Calculated properties

Within r2SCAN meta-GGA, CdCaK₂P₂ [Ibam] is found to have a mass per unit volume of 2.85 g/cc, a decomposition energy (negative if stable) of -8 meV per atom and a cohesion energy of 2.68 eV per atom.
Within r2SCAN meta-GGA, Ca4Ge3Si2O14 [P321] is found to have a mass per unit volume of 3.78 g/cc, a decomposition energy (negative if stable) of 72 meV per atom and a cohesion energy of 5.70 eV per atom.
Within HSE06 hybrid DFT, chalcopyrite GaLiSe₂ is found to have a calculated minimum vertical gap between the valence and conduction bands of 3.18 eV. Experimentally, GaLiSe2 (I-42d) has a band gap of 3.4 eV (powder, optical band gap).
AlB2-type CrB2 [P6/mmm] was studied in r2SCAN meta-GGA, where its width of the spectral range with hyperbolic behavior equals 0.00 eV, its chroma C* equals 5, its lightness in CIE L*a*b* colour space equals 77, its redness (a*) equals 2, its CIE 1976 colour parameter b* equals 4 and its minimum ħω_p over polarizations equals 3.70 eV.
GaCsSe₃ [P2₁/c] was studied in r2SCAN+rVV10, where its min. optical phonon freq. (Γ point) equals 25 cm^-1 and its maximum zone-center phonon frequency with LO-TO splitting equals 278 cm^-1.
cotunnite-type BaH₂ was studied in r2SCAN+rVV10, where its max. Brillouin FOM (n⁷p²/ρv) equals 275 10⁻⁹ m² s/kg, its pressure derivative of the average refractive index (dn/dP) equals 17.40 10⁻³ per GPa, its max. stress optical coefficient (SOC) equals 6.24 per TPa and its maximum acousto-optic figure of merit M2 for longitudinal waves equals 12.65 10⁻¹⁵ s³/kg.
Within DFT (PBE), Pd3InBiSe2 [R-3m] is found to have a net spin moment of 0.00 μB per atom.
Within r2SCAN+rVV10, CuNaRbI₃ [Cmcm] is found to have a V/N of 34.0 A^3/atom.
Al₂ZnHf [P4/mmm] was studied in r2SCAN meta-GGA, where its V/N equals 16.3 A^3/atom.
Within r2SCAN meta-GGA, V₂BaTl₄O₈ [P4₂/mnm] is found to have a V/N of 19.7 A^3/atom.
RbHSeO3 [P-1] was studied in HSE06 with spin-orbit coupling, where its spin splitting at the bottom of the conduction band with the HSE06 hybrid functional equals 0.000 meV, its Eg (HSE06+SOC) equals 5.79 eV, its HSE06 spin splitting at the valence band maximum equals 0.000 meV, its Rashba spin-orbit coupling parameter at the bottom of the conduction band in HSE06 equals 0.00 eV Å, its Rashba spin-orbit coupling parameter at the top of the valence band in HSE06 equals 0.00 eV Å and its HSE06+SOC band gap indirectness (E_dir − Eg) equals 0.20 eV.
Mg₅SrAs₄ [P2/m] was studied in r2SCAN+rVV10, where its formation energy from the elements equals -0.95 eV per atom.
InSiHS [P3̄m1] was studied in DD-RSH-CAM with spin-orbit coupling, where its calculated bandgap equals 1.72 eV.
Mo2P3 [P-6m2] was studied in r2SCAN, Reuss's bound at 300 K, where its r2SCAN-calculated K_Reuss at 300 K equals 167.2 GPa.
Within the Bethe-Salpeter equation (on r2SCAN's bands), AsNS₂F₆ [C2/m] is found to have an exciton singlet–triplet splitting of 914.2 meV, a BSE-calculated electron–hole binding energy of the lowest-lying spin-singlet exciton of 3.457 eV and a first bright exciton energy above S1 of 2623 meV.
Within r2SCAN meta-GGA, LaSi [Cmcm] is found to have a net spin moment of 0.00 μB per atom.
Within r2SCAN meta-GGA, karrooite (MgTi2O5) [Cmcm] is found to have a LTC in the direction of easiest heat flow at 300 K from the phonon Boltzmann equation at the r2SCAN level of 10.90 W/mK, a phonon mean free path at which the normalized cumulative κL reaches 0.5 (BTE with r2SCAN, T = 300 K) of 66.7 nm, a mean κ_lat at 300 K with no phonon–isotope scattering (r2SCAN phonon BTE) of 10.00 W/mK and a four-phonon scattering fraction for heat-carrying modes at 300 K from the Boltzmann transport equation with r2SCAN of 7 %.
IrAsSe [Pca2₁] was studied in r2SCAN+rVV10, where its calculated minimum vertical gap between the valence and conduction bands equals 2.12 eV.
Within isotropic Eliashberg theory in PBEsol, BaPdSi3 [I4mm] is found to have a superconducting transition temperature from isotropic Eliashberg theory of 1.2 K.
SnNi₂As [P6̄m2] (element: Sn) was studied in r2SCAN meta-GGA, where its ¹¹⁹Sn ΔδIS (max − min over sites) equals 0.00 mm/s and its quadrupolar splitting (QS) of tin-119 equals 0.79 mm/s.
Within r2SCAN meta-GGA, ordered Zr₀.₅Ti₀.₅O₂ [Pc] is found to have an electronic dielectric constant of 5.56, a min. optical phonon freq. (Γ point) of 139 cm^-1, a maximum zone-center phonon frequency with LO-TO splitting of 833 cm^-1 and a mean polar phonon frequency of 266 cm^-1.
In₂NiBa [Cmcm] was studied in r2SCAN meta-GGA, where its width of the spectral range with hyperbolic behavior equals 0.00 eV, its chroma C* equals 9, its lightness in CIE L*a*b* colour space equals 78, its redness (a*) equals -1, its CIE 1976 colour parameter b* equals 9 and its minimum ħω_p over polarizations equals 2.52 eV.
Within r2SCAN meta-GGA, t-ZrO₂ is found to have a V/N of 11.3 A^3/atom. Experimentally, it has a volume of 11.16 Å³/atom (diffraction).
Within r2SCAN meta-GGA, NbGaMg₂O₆ [R3] is found to have a net spin moment of 0.00 μB per atom.
Sr2(BO3)(IO3) [Pm] was studied in r2SCAN meta-GGA, where its formation energy from the elements equals -2.14 eV per atom.
Within r2SCAN meta-GGA, SnNaP [R3m] (remark: without LO-TO splitting) is found to have an ω_max(Γ) of 314 cm^-1.
Within r2SCAN meta-GGA, Al₃Tl₄Ge₃O₁₂Cl [P3] is found to have a formation energy from the elements of -2.04 eV per atom.
ReZn₂KN₄ [I4̄2m] was studied in r2SCAN meta-GGA, where its V/N equals 13.6 A^3/atom.
PbBr₂ [P4₂/mnm] was studied in r2SCAN meta-GGA, where its mass per unit volume equals 5.26 g/cc, its decomposition energy (negative if stable) equals 27 meV per atom and its cohesion energy equals 2.87 eV per atom. As measured, PbBr2 (Pnma) has a density of 6.66 g/cm³ (given as specific gravity) and a cohesive energy of 167.6 kcal/mol (298 K).
Cu₂KS₂ [Pnnm] was studied in r2SCAN, for the best-conducting or the mean polarisation, where its Epl of the lowest plasmon mode (best-conducting or average polarization) equals 2.01 eV.
Within r2SCAN meta-GGA, MoTi [P4/nmm] is found to have a net spin moment of 0.37 μB per atom.
BaCaPd [I4mm] (wavelength: 532, thickness: 10) was studied in PBEsol, for the best-conducting or the mean polarisation, where its Epl of the lowest plasmon mode (best-conducting or average polarization) equals 8.74 eV.